DFT results

| formula | space group | system | method | remark | result | observed |
|---|---|---|---|---|---|---|
| ScGaAl2N4 | Pm | (001) biaxial strain, ε = -0.8% | HSE06 | - | calculated minimum direct band gap 4.543 eV | - |
| Fe2Co2PdNi3 | Pmm2 | - | r²SCAN | - | mean density of states in a window of roughly ±0.2 eV centred on E_F 0.556 states/eV per atom; spin polarisation in the vicinity of the Fermi level -53.91 %; largest single-site spin moment (m_max) 3.170 μB | - |
| zinc-blende GaSb | - | - | PBEsol | without LO-TO splitting | highest-frequency Γ mode without LO–TO splitting 222 cm-1 | highest zone-centre phonon 226 cm⁻¹ (by Raman scattering, on a bulk sample) |
| PtPd2NiGe4 | Pm | (001) biaxial strain, ε = -2.25% | PBE | - | mean density of states in a window of roughly ±0.2 eV centred on E_F 0.357 states/eV per atom; strain energy per atom 8.827 meV per atom; mean in-plane stress σ_∥ (positive = tensile) -3.980 GPa | - |
| WS | P-6m2 | - | MACE-MPA-0 (machine-learned potential) | doubtful: it relaxed to a cell whose proportions differ from the given one's by over 8% | cell volume per atom 14.1 A^3/atom | - |
| InAl3O6 | Cm | - | SevenNet-l3i5 (machine-learned potential) | - | cell volume per atom 10.4 A^3/atom | - |
| Tl2Ga2S3Te | - | freestanding sheet | HSE06 | - | calculated minimum direct band gap 1.016 eV | - |
| cubic LaTiO3 | Pm-3m | -2.4% biaxial strain in the (001) plane | r²SCAN | doubtful | strain energy per atom 16.44 meV per atom | - |